Simulation summary

## HfCoNiSi2 (I-4m2), (100) surface, 5.5 Å film
PBEsol results
WF: 4.66 eV

## body-centered tetragonal In, (1 0 0) surface, thickness t = 13.4 Å
LDA results
WF: 4.15 eV
lab value: In (tetragonal, I4/mmm): work function = 4.12 eV

## Ta2Nb3WC6 (C2/m), (100) surface, 9.4 Å film
r2SCAN results
WF: 4.01 eV

## CdGeSe3 (R3m, No. 160), sheet, 1L
PBE results
remark: doubtful
WF: 6.13 eV

## V2Mn (P-3m1, No. 164), (0001) surface, thickness t = 13.0 Å
LDA results
remark: doubtful
WF: 3.97 eV

## C (R-3m, No. 166), sheet, 2-layer-thick film
PBE results
remark: doubtful
WF: 4.32 eV
lab value: C (graphene, P63/mmc): work function = 4.39 eV (monolayer, threshold X-PEEM)

## ZrTi2N3 (P-3m1, No. 164), (10-10) surface, thickness t = 5.3 Å
PBEsol results
WF: 4.11 eV

## δ-TiH2 (Fm-3m, No. 225), (1 1 1) surface, thickness t = 23.0 Å
r2SCAN results
WF: 4.07 eV

## RuNiSi2 (Pmn21, No. 31), (0 1 0) surface, thickness t = 5.5 Å
PBE results
WF: 4.83 eV

## ordered NbAs0.5P0.5 (Imm2, No. 44), (0 1 0) surface, thickness t = 5.1 Å
r2SCAN results
WF: 4.50 eV

## hexagonal MoP, (11-20) surface, thickness t = 9.6 Å
r2SCAN results
WF: 4.59 eV

## B2 PdAl, (1 1 0) surface, thickness t = 6.5 Å
PBE results
WF: 4.71 eV

## ordered Zr0.5Ti0.5Si (Pmc21, No. 26), (0 1 0) surface, thickness t = 15.4 Å
LDA results
WF: 3.99 eV

## GaTe, neutral Te-on-Ga antisite in a sheet, under +2.4% of biaxial strain in its plane, 36-atom cell
LDA results
remark: doubtful
WF: 4.64 eV

## ScGe2SbS5 (P3m1), sheet, 2 layers
rev-vdW-DF2 results
remark: doubtful
WF: 6.60 eV

## FeTeSe (Pmn21, No. 31), (1 0 0) surface, thickness t = 3.8 Å
PBEsol results
remark: doubtful
WF: 4.79 eV

## GeBi2Te4, Br_Te (next to 6 Bi) in a sheet, 25% Br-doped, at an in-plane biaxial strain of +3%
LDA results
remark: doubtful
WF: 4.12 eV

## TaNbC (P3m1, No. 156), (11-20) surface, thickness t = 7.8 Å
PBEsol results
WF: 3.57 eV

## Nb2CN (P3m1), (11-20) surface, 9.8 Å film
r2SCAN results
WF: 3.77 eV

## RuCoAl4 (R-3m, No. 166), (11-20) surface, thickness t = 6.1 Å
PBEsol results
WF: 4.47 eV

## NiCu2 (I4/mmm, No. 139), (0 0 1) surface, thickness t = 15.8 Å
PBE results
WF: 4.64 eV

## 1T-TiSe2 (P-3m1), sheet, 2 layers
LDA results
WF: 5.65 eV

## C49-TiSi2, (0 0 1) surface, thickness t = 5.4 Å
BLYP results
WF: 3.87 eV
lab value: TiSi2 (Fddd): work function = 3.95 eV

## Sr2MnO4, (001) film, ~12 Å thick, outermost Sr replaced by Pb
LDA results
WF: 4.38 eV